| compound | symmetry | case | method | remark | result | observed |
|---|---|---|---|---|---|---|
| Al4P2AsSb | Pmm2 | - | PBEsol | doubtful | static relative permittivity 11.7 | - |
| NiWO4 | P2/c | - | vdW-DF2 | not the ground state | largest atomic spin magnetic moment 1.572 μ_B | ordered moment = 2.25 μB (for Ni, by neutron diffraction, on a single crystal) |
| YScCS | R3m | - | PBEsol | without LO-TO splitting | top zone-centre optical mode 494 cm⁻¹ | - |
| OsSi2 | P4/mmm | - | r2SCAN | - | volume 14.6 Å³/atom | - |
| TaCuAl2 | P4/mmm | - | LDA | - | lowest optical phonon frequency at Γ (imaginary shown as negative) 129.4 cm⁻¹ | - |
| In2PBi | I-42d | - | PBEsol | - | volume 30.9 Å³/atom | - |
| MgCdCu | P4/nmm | on the lattice of MgAgCu | PBEsol | doubtful: it relaxed to a cell whose proportions differ from the given one's by over 8% | bulk resistivity × MFP, c direction 12.17 10⁻¹⁶ Ω m² | - |
| PtPd3 | P-6m2 | - | HSE06 | doubtful: it includes the strain energy of another functional's geometry | formation energy from the elements 0.03 eV atom⁻¹ | - |
| β-KrF2 | P42/mnm | at 0.5 GPa | BEEF-vdW | - | volume 21.5 Å³/atom | - |
| NaTl2TaO4 | Cm | - | HSE06 | - | theoretical band gap 3.81 eV | - |
| SrCaBi2O6 | R3 | - | HLE16 | - | mean electronic dielectric constant ε∞ 4.240; n_avg (long-wavelength limit, mean over directions) 2.059; refractive index difference ne − no 0.028 | - |
| SnGeSeTe | R3m | at 1.5 GPa | r2SCAN | - | (V − V0)/V0 -4.434 % | - |
| RbKNaTaSe4 | I-4 | - | MACE-MPA-0 (machine-learned potential) | doubtful: the cell and its end members may not have kept one structure | enthalpy of mixing ΔH_mix from the I-42m end members RbNa2TaSe4 and RbK2TaSe4 -5.483 meV/atom | - |
| MgCu2GeSe3Te | Cm | on the lattice of MgCu2SiSe3Te | PBEsol | - | lowest optical phonon frequency at Γ (imaginary shown as negative) 40.77 cm⁻¹ | - |
| Sr2CuO2Cl | R-3m | - | PBEsol | - | conduction-band effective mass 0.63 m_0 | - |
| L12 Pt3Al | - | -3.6% biaxial strain in the (001) plane | PBEsol | - | volume 14.0 Å³/atom | - |
| Cs2TlCl3 | Immm | +0.75% biaxial strain in the (001) plane | PBEsol | without LO-TO splitting | top zone-centre optical mode 129 cm⁻¹ | - |
| NbSn3S7Se | P3m1 | - | LDA | doubtful: it includes the strain energy of another functional's geometry | formation energy from the elements -0.62 eV atom⁻¹ | - |
| Heusler HfPd2Sn | Fm-3m | - | r2SCAN | - | unit cell dimension a 6.560 angstrom; ρ 12.00 g cm⁻³; ⟨dNN⟩ 2.840 angstrom | a = 6.527 Å (cubic MnCu2Al-type full Heusler, 300 K, powder XRD) |
| BaMgO2 | P4/nmm | at 16 GPa | PBEsol | - | lowest optical phonon frequency at Γ (imaginary shown as negative) 94.74 cm⁻¹ | - |
| NaCl-type strontium oxide | - | +2.4% shear strain between [001] and [110] | sX-LDA | - | lowest optical phonon frequency at Γ (imaginary shown as negative) 238.9 cm⁻¹ | - |
| SrCu3Zn2 | P6/mmm | - | r2SCAN | - | theoretical band gap 0.00 eV | - |
| BaSrSbI | R3m | - | PET-OMat-S (machine-learned potential) | - | elastic stiffness c44 10.27 GPa; Poisson's ratio (Voigt–Reuss–Hill average) 0.266; polycrystalline longitudinal sound velocity 2.763 km s⁻¹; transverse sound velocity vt of the polycrystalline aggregate 1.560 km s⁻¹; Debye temperature from elastic constants 146.3 K | - |
| ZrAs2O6F2 | P-3m1 | at 6 GPa | rVV10 | - | volume 12.4 Å³/atom | - |